WP (space group P6$_3$mc, #186) | r²SCAN | V/N 16.4 A^3/atom; vs observed: WP (Pnma): volume = 14.39 Å³/atom (diffraction)
AlCu$_2$Sb (space group Pmn2$_1$, #31), under uniaxial strain of +1.5% in the [001] direction | GGA-PBE | V/N 17.0 A^3/atom
Pt4Se7Te (space group Cm), -1.6% biaxial strain in the (001) plane | r2SCAN+D3(BJ) | V/N 20.9 A^3/atom
TiHfSnPbO$_6$ (space group F$\bar{4}$3m, #216) | GGA-PBEsol | V/N 12.8 A^3/atom
HfGeNb2O8 (space group Pmm2) | r2SCAN+rVV10 | V/N 10.7 A^3/atom
Zn$_5$MgO$_6$ (space group Cm, #8), -0.75% equibiaxial strain in (001) | GGA-PBEsol | V/N 11.7 A^3/atom
MnSnO3 (space group R3c) | GGA-PBE (remark: not the ground state) | V/N 12.4 A^3/atom; vs observed: MnSnO3 (R-3): volume = 12.02 Å³/atom (diffraction)
ReMo$_2$WSe$_8$ (space group P$\bar{6}$m2, #187), -1% equibiaxial strain in (0001) | PBE+D3(BJ) | V/N 19.2 A^3/atom
Cd$_2$CaAs$_2$ (space group P$\bar{3}$m1, #164), -0.5% equibiaxial strain in (0001) | GGA-PBE | V/N 24.6 A^3/atom; vs observed: unstrained Cd2CaAs2 (P-3m1): volume = 23.99 Å³/atom (diffraction)
6H-ZnS (space group P6$_3$mc, #186), P63mc starting geometry (form 2) | PET-OMat-S (machine-learned potential) | V/N 20.2 A^3/atom; vs observed: ZnS (4-layer polytype, P63mc): volume = 19.81 Å³/atom (diffraction)
VZrHfN$_3$ (space group P3m1, #156) | PET-MAD-S 1.6 (machine-learned potential) | V/N 10.8 A^3/atom
Pb$_2$PTaO$_6$ (space group Amm2, #38) | GGA-PBEsol | V/N 14.2 A^3/atom
NbAlPb$_2$O$_6$ (space group Pmm2, #25), +1.5% equibiaxial strain in (001) | PET-MAD-S 1.6 (machine-learned potential) | V/N 12.5 A^3/atom
PbSnSi$_4$Ge$_6$ (space group Pm, #6), -1.5% equibiaxial strain in (010) | r²SCAN | V/N 23.4 A^3/atom
RuBr$_3$ (space group P6$_3$/mcm, #193) | r2SCAN+D3(BJ) | V/N 26.2 A^3/atom; vs observed: volume = 26.69 Å³/atom (293 K, diffraction)
SnHf$_2$SiO$_8$ (space group I$\bar{4}$m2, #119), +2% equibiaxial strain in (001) | GGA-PBEsol | V/N 12.2 A^3/atom
Zn2SSe (space group Ima2) | GGA-PBE | V/N 21.8 A^3/atom
HgCdS2 (space group P3m1) | SevenNet-l3i5+D3(BJ) (machine-learned potential) | V/N 25.7 A^3/atom
ZnLa (space group Pm$\bar{3}$m, #221) | MACE-MPA-0 (machine-learned potential) | V/N 26.7 A^3/atom; vs observed: volume = 26.37 Å³/atom (diffraction)
GeSi5N8 (space group Pm), +2.4% biaxial strain in the (010) plane | PET-OMat-S+D3(BJ) (machine-learned potential) | V/N 11.2 A^3/atom
BiPb$_2$PS$_6$ (space group C2/m, #12) | PET-MAD-S 1.6 (machine-learned potential) | V/N 23.4 A^3/atom
Li2TiMoO6 (space group R3), -3% biaxial strain in the (11-20) plane | GGA-PBE | V/N 10.0 A^3/atom
Cd$_2$MgSSe$_2$ (space group Imm2, #44), -2.4% equibiaxial strain in (001) | PET-OMAD-S (machine-learned potential) | V/N 25.8 A^3/atom
Nb4TaN5 (space group P-6m2) | PET-OMAD-S (machine-learned potential) | V/N 10.7 A^3/atom
cristobalite-type GeO$_2$ (space group P4$_1$2$_1$2, #92), under uniaxial strain of +0.5% in the [110] direction | GGA-PBEsol | V/N 14.9 A^3/atom; vs observed: unstrained GeO2 (P42/mnm): volume = 9.23 Å³/atom (diffraction)
ordered Ta$_{0.6}$Nb$_{0.4}$C (space group C2/m, #12), -1.2% equibiaxial strain in (001) | GGA-PBE | V/N 11.1 A^3/atom
GaIn$_2$P$_2$As (space group Imm2, #44) | GGA-PBE | V/N 25.5 A^3/atom
AgTi$_2$ (space group I4/mmm, #139) | EAM (force field) | V/N 17.9 A^3/atom
CuW$_3$ (space group Cmmm, #65), under 4.5 GPa pressure | GGA-PBEsol | V/N 14.5 A^3/atom
ScYO$_3$ (space group R$\bar{3}$c, #167) | SevenNet-l3i5 (machine-learned potential) | V/N 12.8 A^3/atom
ordered W$_{0.5}$Mo$_{0.5}$O$_3$ (space group P2$_1$, #4), -3% equibiaxial strain in (001) | PET-MAD-S 1.6 (machine-learned potential) | V/N 13.7 A^3/atom
GaIn$_3$Se$_3$S (space group P3m1, #156), +2% equibiaxial strain in (0001) | PBE+D3(BJ) | V/N 28.0 A^3/atom